First-principles data

formula; symmetry; case; functional; theoretical energy gap [eV]; measured
HfZr2TiN4 (hafnium zirconium titanium nitride); No. 25; -; r2SCAN meta-GGA; 0.00; -
BaHgAsF; No. 129; -; DFT-LDA; 0.00; -
PbSn2HgS4; P2/m; -; HSE06 hybrid DFT; 0.00; -
intermetallic ScAuAl; No. 190; ε_biax = +0.8% in the (10-10) plane; HSE06 hybrid DFT; 0.00; -
intermetallic NbMo8; No. 139; ε_biax = +0.5% in the (001) plane; DFT (PBEsol); 0.00; -
AlB2-type NbB2; -; -; DFT (PBEsol); 0.00; band gap = 0 eV (a metal, no gap)
SrMg5P4 (strontium magnesium phosphide); No. 164; -; HSE06 hybrid DFT; 1.91; -
Zr6NiGe2 (zirconium nickel germanide); No. 189; -; GAM; 0.00; -
Rh2Cu7; Fmmm; -; HISS; 0.00; -
KIrF6 (potassium iridium fluoride); No. 166; -; r2SCAN meta-GGA; 0.28; -
CCl3F3Si; No. 12; under 1 GPa; rVV10; 5.72; -
intermetallic UGa; No. 65; unrelaxed symmetry: Cmcm; DFT-LDA; 0.00; -